Simulation summary

## monoclinic La$_{3}$Cu$_{2}$Ge$_{4}$ in C2/m, monoclinic
DFT (PBEsol) results
DOS near E$_{F}$ (about ±0.2 eV): 0.436 states/eV per atom

## Ti2MoTe6 in P-6m2, on the lattice of W2MoTe6
DFT (r2SCAN) results
DOS near E$_{F}$ (about ±0.2 eV): 0.314 states/eV per atom

## cubic HfPdAgAl in F-43m, cubic
SCAN results
DOS near E$_{F}$ (about ±0.2 eV): 0.372 states/eV per atom
average v$_{F}$: 5.601 10⁵ m/s

## rhombohedral Ga$_{2}$SSe$_{2}$ in R3m, rhombohedral
optB88-vdW results
DOS near E$_{F}$ (about ±0.2 eV): 0.249 states/eV per atom

## CsCl-type PbTe
OFR2 results
DOS near E$_{F}$ (about ±0.2 eV): 0.600 states/eV per atom
average v$_{F}$: 5.951 10⁵ m/s

## tetragonal Ca$_{2}$MgHg$_{4}$Ga$_{3}$ in P-4m2, tetragonal
r²SCAN+SOC results
DOS near E$_{F}$ (about ±0.2 eV): 0.365 states/eV per atom

## cubic TaPt$_{2}$ in Fd-3m, cubic, keeping the TaCo$_{2}$ lattice
BLYP results
DOS near E$_{F}$ (about ±0.2 eV): 0.732 states/eV per atom

## PdNi2 in P-3m1
LDA (VWN) results
DOS near E$_{F}$ (about ±0.2 eV): 1.731 states/eV per atom
average v$_{F}$: 2.509 10⁵ m/s
spin polarization near E$_{F}$: -75.99 %
highest spin moment of any atom: 0.725 Bohr magnetons

## tetragonal ScPt$_{2}$Zn in P4/mmm, tetragonal
PBEsol+SOC results
DOS near E$_{F}$ (about ±0.2 eV): 0.256 states/eV per atom

## La2NiCu in Amm2, +4.5% shear strain between [100] and [001]
DFT (r2SCAN) results
DOS near E$_{F}$ (about ±0.2 eV): 0.894 states/eV per atom
average v$_{F}$: 3.273 10⁵ m/s
strain-induced change in total energy: 2.042 meV/atom
τ$_{shear}$: 0.629 GPa

## BiNiO3 in R3m, on the lattice of BiFeO3
MS-B86bl results
DOS near E$_{F}$ (about ±0.2 eV): 0.162 states/eV per atom
spin polarization near E$_{F}$: 94.56 %
highest spin moment of any atom: 1.086 Bohr magnetons
expt.: unstrained BiNiO3 (P-1): ordered moment 1.76 μB (for Ni, 5 K, neutron powder diffraction)

## hexagonal MoCu$_{3}$Co$_{2}$ in P-6m2, hexagonal
HLE17 results
DOS near E$_{F}$ (about ±0.2 eV): 0.633 states/eV per atom
spin polarization near E$_{F}$: -32.79 %
highest spin moment of any atom: 1.770 Bohr magnetons